Compound, Space group, System, Theory, Remark, Result, measured
tetragonal perovskite barium metatitanate, -, +1.2% [110] uniaxial strain, rigid-ion Morse (force field), -, V/N 12.9 Å3/atom, unstrained BaTiO3 (P4mm): volume = 12.85 Å³/atom (diffraction)
montroydite (mercury monoxide), -, -, PBE+D3(BJ), -, εs 11.7, "static permittivity = 12.6 (red, 298 K, at 100 kHz)"
HfSnO4, #88, under 8 GPa, DFT (PBEsol), -, computed electronic band gap 3.32 eV, -
wurtzite aluminium antimonide, -, -2.25% [0001] uniaxial strain, revPBE+D3(BJ), without LO-TO splitting, top zone-centre optical mode 343 cm-1, unstrained AlSb (F-43m): highest zone-centre phonon = 319 cm⁻¹ (infrared reststrahlen reflectivity)
Pb2MgSe2Te, #164, +1.6% [0001] uniaxial strain, HSE06@PBE, -, computed min. direct gap 1.289 eV, -
Mo2RhPt, P3m1, -, optB88-vdW, -, density of electronic states g(E) within roughly 0.2 eV on either side of the Fermi level 1.094 states/eV per atom, -
Cd2SeS, #46, -, DFT (PBE), -, configurational energy (P-4m2 ordering taken as zero) 0.976 meV per atom, -
1T-tantalum(IV) selenide, -, -, PBE+D3(BJ), -, lattice parameter a 3.440 Å; unit cell dimension c 6.148 Å; ρ 8.931 g/cm³; mean nearest-neighbour distance 2.596 Å; shortest Ta nearest-neighbour distance 2.596 Å; first-shell Ta bond distance (max.) 2.596 Å, "a = 3.477, c = 6.272 Å (1T), density = 8.569 g/cm³ (1T)"
La2ScAlO6, #123, -, r2SCAN meta-GGA, -, formation energy -3.62 eV per atom, -
Si3Ge2Sn, #156, -1% [1-100] uniaxial strain, PW91, -, density of electronic states g(E) within roughly 0.2 eV on either side of the Fermi level 0.062 states/eV per atom, -
NiO, P42/mmc, "+2% uniaxial strain along [100], other dimensions held", HSE06 hybrid DFT, -, computed min. direct gap 2.259 eV, "unstrained NiO (R-3m): band gap = 4.0 eV (powder, O K-edge x-ray emission and absorption)"
Co2AgCu, #160, -, DFT (PBEsol), -, density of electronic states g(E) within roughly 0.2 eV on either side of the Fermi level 0.588 states/eV per atom; average vF 4.700 10⁵ m/s; spin polarization ratio near the Fermi energy -47.85 %; highest spin moment of any atom 1.668 μB, -
SnSi2O6, #21, -, HSE06@PBE, -, computed electronic band gap 4.99 eV, -
Pb2TiZrO6, #123, -, SevenNet-l3i5 (machine-learned potential), without LO-TO splitting, top zone-centre optical mode 764 cm-1, -
GaAlB2N4, #8, "under biaxial strain of +2.4% in the (001) plane, other dimensions fixed", PET-OMAD-S+D3(BJ) (machine-learned potential), -, energy difference ΔE with respect to the unstrained lattice 16.65 meV per atom; average in-plane stress (σxx + σyy)/2 (tensile > 0) 12.97 GPa, -
Ti4CN3, #12, -, DFT-LDA, -, density of electronic states g(E) within roughly 0.2 eV on either side of the Fermi level 0.364 states/eV per atom, -